{"compound": "Cl4 N1 Na2 Re1", "space_group": "P4mm", "method": "rev-vdW-DF2", "formation enthalpy [eV atom⁻¹]": -1.14}
{"compound": "N3 P1 Ti1", "space_group": "P21", "method": "r²SCAN", "formation enthalpy [eV atom⁻¹]": -0.91}
{"compound": "rock-salt lead(II) telluride", "space_group": "Fm-3m", "method": "r2SCAN+rVV10", "formation enthalpy [eV atom⁻¹]": -0.49, "measured": "formation enthalpy = -70.6 kJ/mol, or -0.366 eV per atom (at 298 K)"}
{"compound": "NaZnGe (sodium zinc germanide)", "space_group": "P63/mmc", "method": "r²SCAN", "formation enthalpy [eV atom⁻¹]": -0.07}
{"compound": "TiWB4 (titanium tungsten boride)", "space_group": "Immm", "method": "r²SCAN", "formation enthalpy [eV atom⁻¹]": -0.66}
{"compound": "Cs2Cu3InS4 (cesium copper indium sulfide)", "space_group": "C222", "method": "r2SCAN+rVV10", "formation enthalpy [eV atom⁻¹]": -0.80}
{"compound": "I2 Sb1 Zr2", "space_group": "P-3m1", "method": "PBE", "formation enthalpy [eV atom⁻¹]": -0.71}
{"compound": "Cs2LiPdI5", "space_group": "P4/mmm", "method": "r2SCAN+rVV10", "formation enthalpy [eV atom⁻¹]": -1.16}